Task: estimate the PBE+D3(BJ) result for AlB3N4 (space group P-6m2) (remark: doubtful).
Answer: lattice parameter c 13.41 Å

Experiment gives unstrained NaGa4 (I4/mmm) a = 4.23, c = 11.272 Å (diffraction).
Task: estimate the GGA-PBEsol result for NaGa4 (space group I4/mmm, no. 139) (+1% [001] uniaxial strain) (remark: doubtful).
Answer: lattice parameter c 11.33 Å and d_min(Ga–first shell) 2.505 Å

Experiment gives unstrained BN (hexagonal (h-BN), P63/mmc) a = 2.504, c = 6.666 Å.
Task: estimate the rVV10 result for boron nitride (space group P6_3/mmc, no. 194) (under biaxial strain of -0.5% in the (0001) plane) (remark: doubtful).
Answer: lattice parameter c 6.685 Å

When unstrained V2H (β1, tetragonal, I41/amd) is measured, a = 6.001, c = 6.619 Å.
Task: estimate the GGA-PBE result for divanadium hydride (space group I4_1/amd, no. 141) (under biaxial strain of -1% in the (100) plane).
Answer: lattice parameter c 6.627 Å, volumetric mass density 5.974 g/cc, average nearest-neighbor distance 1.782 Å, d_min(H–first shell) 1.781 Å, first-shell H bond distance (max.) 1.783 Å and strain perpendicular to the (100) plane 0.836 %

As measured, BaTiO3 (P4mm) has a = 3.98, c = 4.018 Å (tetragonal).
Task: estimate the r²SCAN result for tetragonal barium titanate (space group P4mm, no. 99) (remark: doubtful).
Answer: lattice parameter c 4.083 Å, d_min(O–first shell) 1.845 Å and first-shell O bond distance (max.) 2.238 Å

Q: What does GGA-PBE give for ordered RuGe0.25Si0.75 (space group R3, no. 146) (under biaxial strain of +1.5% in the (11-20) plane)?
A: The lattice parameter c is 8.473 Å, the volumetric mass density is 8.386 g/cc, the average nearest-neighbor distance is 2.412 Å, the d_min(Ge–first shell) is 2.460 Å, the first-shell Ge bond distance (max.) is 3.028 Å and the strain perpendicular to the (11-20) plane is -1.017 %.

Q: What does GGA-PBE give for Ba2SrTi3O9 (space group P3m1, no. 156) (under biaxial strain of +0.75% in the (001) plane) (remark: doubtful: the cells may differ in a second way, such as a distortion that only some of them made, so their differences needn't come from the stated change)?
A: The lattice parameter c is 6.954 Å, the volumetric mass density is 5.411 g/cc, the average nearest-neighbor distance is 2.048 Å, the d_min(Sr–first shell) is 2.683 Å, the first-shell Sr bond distance (max.) is 3.079 Å and the strain perpendicular to the (001) plane is -0.839 %.

Task: estimate the GGA-PBE result for ordered Hf0.2Zr0.8N (space group I4/m, no. 87) (under biaxial strain of +3.6% in the (100) plane).
Answer: lattice parameter c 4.751 Å, volumetric mass density 8.030 g/cc, average nearest-neighbor distance 2.261 Å, d_min(N–first shell) 2.235 Å, first-shell N bond distance (max.) 2.390 Å and strain perpendicular to the (100) plane -1.877 %

Task: estimate the GGA-PBEsol result for ordered Sn0.4Ge0.6Se0.6Te0.4 (space group R3m, no. 160) (+1.2% [010] uniaxial strain).
Answer: lattice parameter c 51.39 Å, volumetric mass density 6.170 g/cc, average nearest-neighbor distance 2.810 Å, d_min(Sn–first shell) 2.839 Å, first-shell Sn bond distance (max.) 3.118 Å and average transverse strain -0.393 %

As measured, unstrained WS2 (hexagonal 2H, P63/mmc) has a = 3.153, c = 12.343 Å (powder, 300 K, X-ray PDF refinement). As measured, unstrained WS2 (hexagonal, P63/mmc) has a density of 7.5 g/cm³ (298 K).
Q: What does PBE+D3(BJ) give for tungsten disulfide (space group P6_3/mmc, no. 194) (+2% [11-20] uniaxial strain)?
A: The lattice parameter c is 12.11 Å, the volumetric mass density is 7.772 g/cc, the average nearest-neighbor distance is 2.402 Å, the d_min(S–first shell) is 2.402 Å, the first-shell S bond distance (max.) is 2.418 Å and the average transverse strain is -0.342 %.

Q: What does GGA-PBEsol give for ordered Sc0.5Al0.5N (space group P4/mmm, no. 123) (-2% [100] uniaxial strain)?
A: The lattice parameter c is 4.337 Å, the volumetric mass density is 4.234 g/cc, the average nearest-neighbor distance is 2.126 Å, the d_min(Al–first shell) is 2.126 Å, the first-shell Al bond distance (max.) is 2.168 Å and the average transverse strain is 0.371 %.

Experiment gives unstrained Na5NiSO2 (P4/mmm) a = 4.582, c = 8.141 Å (diffraction).
Q: What does GGA-PBEsol give for Na5NiSO2 (space group P4/mmm, no. 123) (under biaxial strain of +1% in the (100) plane)?
A: The lattice parameter c is 8.073 Å, the volumetric mass density is 2.343 g/cc, the average nearest-neighbor distance is 2.197 Å, the d_min(S–first shell) is 3.022 Å, the first-shell S bond distance (max.) is 3.230 Å and the strain perpendicular to the (100) plane is -0.424 %.

Experiment gives unstrained PbTiO3 (P4mm) a density of 7.9 g/cm³ (single crystal). Experiment gives unstrained PbTiO3 (tetragonal perovskite, P4mm) a = 3.902, c = 4.143 Å.
Q: What does GGA-PBEsol give for tetragonal lead titanate (space group P4mm, no. 99) (+4.5% [110] uniaxial strain) (remark: doubtful)?
A: The lattice parameter c is 4.010 Å, the volumetric mass density is 7.997 g/cc and the average transverse strain is -2.158 %.

Experimentally, unstrained Ta0.5Hf0.5C (alloy, rock salt, Fm-3m) has a density of 13.6 g/cm³ (X-ray diffraction).
Q: What does GGA-PBE give for HfTaC2 (space group R-3m, no. 166) (+0.8% [1-100] uniaxial strain)?
A: The lattice parameter c is 15.79 Å, the volumetric mass density is 13.41 g/cc, the average nearest-neighbor distance is 2.264 Å, the d_min(Hf–first shell) is 2.306 Å, the first-shell Hf bond distance (max.) is 2.314 Å and the average transverse strain is -0.171 %.

Task: estimate the GGA-PBEsol result for CuZnCr4O8 (space group I-4m2) (+3.6% biaxial strain in the (100) plane).
Answer: lattice parameter c 8.314 Å, volumetric mass density 5.332 g/cc, average nearest-neighbor distance 1.972 Å, d_min(Zn–first shell) 1.969 Å and first-shell Zn bond distance (max.) 1.999 Å

Q: What does GGA-PBE give for Hf3Zr3TiN7 (space group I4mm) (-2.4% biaxial strain in the (100) plane)?
A: The lattice parameter c is 30.90 Å, the volumetric mass density is 10.06 g/cc, the average nearest-neighbor distance is 2.181 Å, the d_min(Zr–first shell) is 2.136 Å, the first-shell Zr bond distance (max.) is 2.272 Å and the strain perpendicular to the (100) plane is 1.653 %.